DFT results

We ran AM05 on AlPO4 (I-4) (+2.4% uniaxial strain along [110]) and found that its conduction-band effective mass is 1.44 m₀.
When Hf3Si3N8 (#174) (on the lattice of Ge3Si3N8) is calculated with GGA-PBE, the conduction-band effective mass is 0.45 m₀.
When ordered Sn0.25Ge0.25Si0.5O2 (#71) (at 9 GPa) is calculated with GGA-PBEsol, the conduction-band effective mass is 0.33 m₀.
We ran PBEsol+D3 on ordered Si0.25Ge0.75O2 (#71) (-3% biaxial strain in the (001) plane, other dimensions held) and found that its conduction-band effective mass is 0.34 m₀.
We ran PBE+D3(BJ) on ordered MoS0.25Se1.75 (#8) (+2.4% biaxial strain in the (100) plane) and found that its conduction-band effective mass is 0.71 m₀.
We ran GLLB-SC on ZrCl4 (#13) (remark: doubtful) and found that its conduction-band effective mass is 2.87 m₀.
We ran GGA-PBE on GaAlN2 (P3m1) (+2.4% biaxial strain in the (0001) plane, other dimensions held) and found that its conduction-band effective mass is 0.21 m₀.
When nordenskiöldine (CaB2SnO6) (at 6 GPa) is calculated with optB88-vdW, the conduction-band effective mass is 0.75 m₀.
We ran r²SCAN on Sc5InN6 (#10) and found that its conduction-band effective mass is 0.31 m₀.
We ran PBE+D3(BJ) on InGaZnO4 (#160) (-3% uniaxial strain along [11-20]) and found that its conduction-band effective mass is 0.20 m₀. Measurements on unstrained InGaZnO4 (R-3m) find an electron mass of 0.2 m_e (Seebeck coefficient against carrier density).
When ordered PbHf0.5Ti0.5O3 (#99) is calculated with r²SCAN (remark: doubtful), the conduction-band effective mass is 1.02 m₀.
When anatase TiO2 (I41/amd) (+1% biaxial strain in the (110) plane) is calculated with AM05, the conduction-band effective mass is 0.58 m₀. Experiment gives unstrained TiO2 (anatase, I41/amd) an electron mass of 1 m_e (single crystal).
When ordered Sn0.2Si0.8C (#119) is calculated with GGA-PBEsol, the conduction-band effective mass is 0.29 m₀.
We ran r²SCAN on ordered Ge0.5Si2.5N4 (#6) (-3% biaxial strain in the (010) plane, other dimensions held) and found that its conduction-band effective mass is 0.49 m₀.
When ordered Sn0.5GeSi1.5N4 (#6) is calculated with DFT-LDA, the conduction-band effective mass is 0.39 m₀.
When ordered Hf0.75Zr0.25O2 (#1) (on the lattice of ZrTi3O8) is calculated with LDA+U, the conduction-band effective mass is 1.31 m₀.